DFT results

HfMo$_4$Se$_9$Te (space group P3m1) / r²SCAN+rVV10 / V/N: 21.7 Å³ per atom
monoclinic Ga₃AlBi₃As (space group No. 6) / HISS / V/N: 29.0 Å³ per atom
TlSnSe$_3$ (space group P-31m) / r²SCAN+D3(BJ) / V/N: 28.7 Å³ per atom
pyrite-type ruthenium ditelluride / PET-OMAD-S (machine-learned potential) / V/N: 21.8 Å³ per atom; vs measured: volume 21.75 Å³/atom (diffraction)
CdHg$_2$Te$_3$ (space group Cmc2$_1$) / optB86b-vdW+U / V/N: 35.6 Å³ per atom
Li$_2$SrO$_2$ (space group P-3m1) / PBEsol+D3(BJ) / V/N: 11.5 Å³ per atom
sodium tetrahydroaluminate (space group Cmcm) / r²SCAN / V/N: 13.1 Å³ per atom; vs measured: NaAlH4 (I41/a): volume 11.92 Å³/atom (diffraction)
CsAgAsCl$_6$ (space group C2) / TM / V/N: 32.7 Å³ per atom
HfSiC$_2$ (space group Pmc2$_1$), (001) biaxial strain, ε = -1.2% / HSE06 / V/N: 12.5 Å³ per atom
Ca$_2$MgPAs (space group Cmc2$_1$), (010) biaxial strain, ε = +0.8% / PET-OMat-S (machine-learned potential) / V/N: 25.1 Å³ per atom
Cu$_2$InGaSe$_4$ (space group I-4) / PET-OMat-S+D3(BJ) (machine-learned potential) / V/N: 23.0 Å³ per atom
SnGe3Si (space group Imm2) / PBEsol / V/N: 24.3 Å³ per atom
ZnSm$_2$Y (space group P4mm) / HISS / V/N: 35.0 Å³ per atom
Zr$_2$Ti$_2$Ru (space group R-3m) / SCAN+rVV10 / V/N: 18.2 Å³ per atom
V$_2$Mn (space group I4/mmm), (110) biaxial strain, ε = -1.5% / PET-OMat-S (machine-learned potential) / V/N: 12.1 Å³ per atom
bromellite (beryllium monoxide) / r²SCAN+D3(BJ) / V/N: 6.8 Å³ per atom; vs measured: volume 6.90 Å³/atom (diffraction)